Calculated properties

Li2PdO3 (C2/m)
functional: SOGGA11
computed band gap: 1.64 eV
measured: band gap 2.29 eV (UV-vis diffuse reflectance)

PtRhB2 (I-4m2)
functional: DFT-HSE06
computed band gap: 0.00 eV

LaSnN (P4/nmm), on the lattice of LaSnO
functional: GAM
computed band gap: 0.00 eV

Si3C2Ge (I-4m2), +3% biaxial strain in the (100) plane, other dimensions held
functional: DFT-PBEsol
computed band gap: 0.00 eV

CaSe (R3m), on the lattice of SrSe
functional: evGW0@r2SCAN
computed band gap: 3.63 eV
measured: unstrained CaSe (NaCl structure, Fm-3m): band gap 3.85 eV (2 K, indirect, X-Gamma)

NaLuPoTe (R-3m), 2 + 2 superlattice
functional: DFT-PBEsol
computed band gap: 0.90 eV

HfPtPdAg (I-4m2)
functional: DFT-r2SCAN
computed band gap: 0.00 eV

Fr2Au2SeS (Amm2)
functional: DFT-HSE06
computed band gap: 2.54 eV

CuNiGe3O8 (Cm), -0.75% biaxial strain in the (100) plane
functional: evGW0@r2SCAN
computed band gap: 4.37 eV

TaTiN2 (Cmc21)
functional: AM05
computed band gap: 0.00 eV

KGeO6I (P312)
functional: MS0
computed band gap: 3.21 eV

GaAl5N6 (P3m1), -3% uniaxial strain along [0001]
functional: DD-RSH-CAM
computed band gap: 5.07 eV

NaKSeO4 (I-4)
functional: DFT (LDA)
computed band gap: 3.88 eV

MoGeSi (Cmmm)
functional: DFT-r2SCAN
computed band gap: 0.00 eV

In (R-3m)
functional: BEEF-vdW
computed band gap: 0.00 eV
measured: In (I4/mmm): band gap 0 eV (a metal, no gap)

Ba4AsBr4Cl (Immm)
functional: DFT-HSE06
computed band gap: 2.29 eV

YCuZn (Cmcm)
functional: HISS
computed band gap: 0.00 eV

Ti3V3MoW2Co3 (Imm2)
functional: DFT-PBEsol
computed band gap: 0.00 eV

Li2TlAsI6 (R-3)
functional: DD-r2SCANH
computed band gap: 2.98 eV

SrCaO2 (P4/mmm), 3 + 3 superlattice
functional: DFT-PBEsol
computed band gap: 3.28 eV

Pb3Si2C3 (Fmm2)
functional: vdW-DF2
computed band gap: 0.00 eV

Tl3GaO4Cl4 (Fmm2)
functional: GW (G₀W₀@r2SCAN)
computed band gap: 2.02 eV

CuGaSeTe (I212121), +1.6% biaxial strain in the (100) plane
functional: DFT-r2SCAN
computed band gap: 0.41 eV
measured: CuGaSeTe (I-42d): band gap 1.5 eV (film, optical transmittance and reflectance)

Al3PAsSb (C222_1), at 3 GPa
functional: DFT-HSE06
computed band gap: 1.79 eV